MgCd2Cu2O5 (space group Cm) by HSE06 (remark: not the ground state) → magnetic moment per atom 0.20 Bohr magnetons per atom
VTi2S2Se4 (space group P3m1), constrained to the TaTi2S2Se4 lattice by r²SCAN+D3(BJ) → magnetic moment per atom 0.12 Bohr magnetons per atom
GdOH (space group R-3m) by r2SCAN → magnetic moment per atom 2.33 Bohr magnetons per atom
Co3AgAl4 (space group Im-3m) by r2SCAN → magnetic moment per atom 0.32 Bohr magnetons per atom
Ba6Cu5O15 (space group R32) by HSE06 → magnetic moment per atom 0.27 Bohr magnetons per atom
CrAg3S4 (space group P-43m) by HSE06 → magnetic moment per atom 0.17 Bohr magnetons per atom
CoSnF6 (space group I4/m), ferromagnetic (101) planes stacked antiferromagnetically by r2SCAN → magnetic moment per atom 0.00 Bohr magnetons per atom
Pd2Co3In3 (space group P-62m), on the lattice of Pd2Au3In3 by r2SCAN → magnetic moment per atom 0.71 Bohr magnetons per atom
CrPt3 (space group P63/mmc), parallel spins by r2SCAN → magnetic moment per atom 0.75 Bohr magnetons per atom; vs expt.: Cr0.25Pt0.75 (Pm-3m): saturation moment per atom 0.63 μB (spontaneous magnetization)
MgMnSTe (space group P4/mmm) by rVV10+SOC (remark: not the ground state) → magnetic moment per atom 1.12 Bohr magnetons per atom
V3Se2Te4 (space group P3m1), ferromagnetically ordered by HSE06+D3(BJ) → magnetic moment per atom 0.34 Bohr magnetons per atom
CoCu (space group Pm-3m) by WC → magnetic moment per atom 0.73 Bohr magnetons per atom
NpBr3 (space group P63/m) by WC → magnetic moment per atom 1.00 Bohr magnetons per atom
CoNi4Cu3 (space group Cmmm) by HSE06 (remark: doubtful: it relaxed to a cell whose proportions differ from the given one's by over 8%) → magnetic moment per atom 0.67 Bohr magnetons per atom
CuMn2IO6 (space group R3) by PBEsol → magnetic moment per atom 0.80 Bohr magnetons per atom
MnS2 (space group P-3m1), +1.2% biaxial strain in the (0001) plane by rev-vdW-DF2+SOC → magnetic moment per atom 0.95 Bohr magnetons per atom
UNiP2 (space group P4/nmm) by rMS-RPBEl → magnetic moment per atom 0.30 Bohr magnetons per atom
MoCrIr6 (space group P4/mmm), -4.5% [100] uniaxial strain, lateral dimensions fixed by r2SCAN → magnetic moment per atom 0.27 Bohr magnetons per atom
Zr2TiVS8 (space group P-3m1), at p = 1 GPa by rev-vdW-DF2 → magnetic moment per atom 0.09 Bohr magnetons per atom
Fe3Al2B2 (space group Cmmm) by SCAN+rVV10 → magnetic moment per atom 0.34 Bohr magnetons per atom
KNaMnCl6 (space group C2), parallel spins by PBEsol → magnetic moment per atom 0.33 Bohr magnetons per atom
Mn2Pt2PdNi (space group P4mm) by SCAN+rVV10 → magnetic moment per atom 1.71 Bohr magnetons per atom
MgZn2-type PuOs2 by r2SCAN → magnetic moment per atom 1.36 Bohr magnetons per atom
Cr3Ge (space group Fm-3m), biaxially strained by -0.5% in the (111) plane by LDA → magnetic moment per atom 0.00 Bohr magnetons per atom